Fr$_{2}$NaAlI$_{6}$ [Fm$\bar{3}$m, #225] was studied in a fit to the RPA's screening (on r2SCAN's bands), where its range-separation parameter of the model dielectric function equals 1.15 Å⁻¹.

Li6TlPo [R-3m] was studied in r²SCAN, where its volumetric mass density equals 4.86 g/cc, its energy relative to competing phases equals 33 meV/atom, its cohesive energy per atom equals 2.20 eV atom⁻¹ and its density of states at the Fermi energy equals 0.18 per eV per atom.

As measured, TiSe2 (P-3m1) has a volume of 21.80 Å³/atom (diffraction). TiSe$_{2}$ [P6$_{3}$/mmc, #194] was studied in HSE06+D3, where its atomic volume equals 20.8 A^3/atom.

Within r2SCAN, for the best-conducting or the mean polarisation, SrIn$_{8}$ [I4/mmm, #139] is found to have an energy of the lowest-lying plasmon mode for the most conducting or the mean polarization of 11.02 eV.